Calculated properties

Within MACE-MPA-0+D3(BJ) (machine-learned potential), Ge2S3Se [P3m1, No. 156] (remark: without LO-TO splitting) is found to have a top optical phonon of 343 cm⁻¹.
ClIn2Sb [R-3m, No. 166] (under 2 GPa pressure) was studied in PW91, where its calculated band gap equals 0.00 eV.
BiNbO6Pb2 [Amm2, No. 38] was studied in DFT (PBE), where its longest distance from Nb to its first shell of neighbours equals 1.923 Å.
Within PET-OMAD-S (machine-learned potential), palladium monoselenide [P6_3/mmc, No. 194] (uniaxial strain ε = -1% along [0001]) is found to have a volume of 17.7 Å³ per atom. When unstrained PdSe (P42/mbc) is measured, the volume is 19.50 Å³/atom (153 K, diffraction).
A two-dimensional (2D) nanosheet of CdSe2Sn was studied in DFT (PBE), where its hole mass (harmonic mean over directions) equals 0.674 m_e.
AlBN2 [R3m] (+2% biaxial strain in the (0001) plane) was studied in DFT (r2SCAN), where its volume equals 8.5 Å³ per atom.
Within DFT (r2SCAN), GeSbScSe4 [I-4m2, No. 119] (uniaxial strain ε = -1.2% along [001]) is found to have an energy relative to the unstrained cell of 1.419 meV/atom and a uniaxial stress, positive in tension of -1.559 GPa.
Within r2SCAN+rVV10, vacancy-ordered double perovskite caesium hexachloroplumbate(IV) [Fm-3m, No. 225] (remark: doubtful: it includes the strain energy of another functional's geometry) is found to have an energy of formation of -1.68 eV per atom.
FeIr2NiTi4 [R-3m, No. 166] was studied in MACE-MPA-0 (machine-learned potential), where its bulk modulus equals 178 GPa.
AlGaO6Sc2 [R3, No. 146] (biaxially strained by +3% in the (0001) plane) was studied in DFT-LDA, where its calculated smallest direct gap equals 4.202 eV.
Within PET-MAD-S 1.6 (machine-learned potential), AgMo6S8 [R-3, No. 148] (uniaxial strain ε = +0.75% along [1-100]) is found to have an energy relative to the unstrained cell of 0.072 meV/atom and a uniaxial stress, positive in tension of 0.257 GPa.
Cu3Au-type Pt3Zn was studied in PET-OMat-S (machine-learned potential) (remark: without LO-TO splitting), where its top optical phonon equals 183 cm⁻¹.
AlCu4Ga3O8 [P-3m1, No. 164] was studied in DFT-LDA, where its energy of formation equals -1.73 eV per atom.
B1 aluminium nitride (+3.6% shear, axes [001] and [110]) was studied in DFT (PBEsol), where its mean electronic relative permittivity equals 5.163. When unstrained AlN (P63mc) is measured, the electronic permittivity is 4.6.
SiC [P-6m2] was studied in WC, where its density of states within about 0.2 eV of the Fermi level equals 0.291 states/eV per atom and its mean Fermi velocity equals 10.68 10⁵ m/s.
Within DFT-LDA, a two-dimensional (2D) nanosheet of SeSnTe (remark: doubtful) is found to have a work function of 5.67 eV.